Simulation summary

PBEsol gives intermetallic Ti2Ta2NbCo5 (P4/mmm) ((110) plane strained biaxially by +3%, remaining dimensions unchanged) (remark: doubtful) a longest distance from Co to its first shell of neighbours of 3.139 Å.
PET-OMAD-S (machine-learned potential) predicts that cubic tungstic oxide (biaxially strained by -0.5% in the (001) plane) (remark: without LO-TO splitting) has a highest zone-center phonon of 603 cm-1.
rev-vdW-DF2 predicts that GeSiC2 (P-6m2) has a calculated band gap of 1.46 eV.
PBE gives Ti2CrS2Se4 (P3m1) a calculated band gap of 0.00 eV.
PBE predicts that CrFeO3 (chromium iron oxide) (R-3) (-2.4% strain applied along the [0001] axis) has a largest spin moment on one atom of 3.765 μB, an energy relative to the unstrained cell of 3.498 meV/atom and a uniaxial stress, positive in tension of -4.404 GPa.
HSE06 gives a sheet of CdI2 a calculated band gap of 3.46 eV.
PBE predicts that ScAlO3 perovskite (Pnma) has a volume of 9.6 Å³/atom. As measured, it has a volume of 9.30 Å³/atom (293 K, diffraction).
MACE-MPA-0 (machine-learned potential) predicts that ordered Mg0.5Cd0.5S (I-42d) has a volume of 24.6 Å³/atom.
EAM (force field) gives intermetallic PtAgCu4 (Pm) (biaxially strained by -0.5% in the (001) plane) an energy relative to the unstrained cell of 0.423 meV/atom and a mean in-plane stress, positive in tension of -1.037 GPa.
PBE predicts that intermetallic CoAl4 (Ccce) has a density of states within about 0.2 eV of the Fermi level of 0.663 states/eV per atom.
PET-OMat-S (machine-learned potential) gives C14 ScFe2 (biaxially strained by -1% in the (10-10) plane) a volume of 13.8 Å³/atom. In experiments on unstrained ScFe2 (Fd-3m), the volume is 14.53 Å³/atom (diffraction).
LDA predicts that diarsenic trisulfide (P-1) (-0.75% strain applied along the [100] axis) has a hole mass (harmonic mean over directions) of 1.185 m_e.
r2SCAN predicts that Sr3Pt2O7 (C2/m) (remark: doubtful: the gap is so narrow that the bands may be crossed or inverted) has a calculated smallest direct gap of 0.502 eV.
PBEsol predicts that MgZnO2 (P3m1) (at 8 GPa) has a static dielectric constant of 7.0.
r2SCAN gives Zn2SSe (R3m) (at 3 GPa) a calculated smallest direct gap of 2.057 eV.
PET-OMAD-S (machine-learned potential) gives cubic gallium(III) arsenide (remark: without LO-TO splitting) a highest zone-center phonon of 255 cm-1. In the lab, GaAs (F-43m) shows a highest zone-centre phonon of 268.2 cm⁻¹ (far-infrared ellipsometry).
r2SCAN gives InS (Pnnm) a longest distance from In to its first shell of neighbours of 2.800 Å.
PBEsol predicts that intermetallic TiTaRu2 (P4/mmm) has a volume of 14.8 Å³/atom.
LDA gives Pb3Sn3WO12 (lead tin tungsten oxide) (R3) (remark: doubtful: it includes the strain energy of another functional's geometry) a formation energy of -1.82 eV/atom.
revTPSS predicts that SrPbTiSnO6 (P4mm) (remark: doubtful) has an electron effective mass of 0.71 m_e.
PBE predicts that V3Ag4Si6 (vanadium silver silicide) (I4/mmm) has a largest spin moment on one atom of 0.950 μB.
PBE gives cubic ferrosoferric oxide (at a pressure of 8 GPa) a density of states within about 0.4 eV of the Fermi level of 0.443 states/eV per atom, a spin polarisation near the Fermi level of -70.45 % and a largest spin moment on one atom of 3.308 μB. Experimentally, Fe3O4 (Fd-3m) at ambient pressure has an ordered moment of 3.82 μB (for Fe, A site, polarized neutron diffraction).
r2SCANh gives HfGe2SiO8 (Pm) (biaxially strained by -0.8% in the (001) plane) a calculated band gap of 3.46 eV.
SevenNet-0 (machine-learned potential) gives TiMo2Si2C5 (R3m) (+4.5% strain applied along the [1-100] axis) an energy relative to the unstrained cell of 10.96 meV/atom and a uniaxial stress, positive in tension of 6.858 GPa.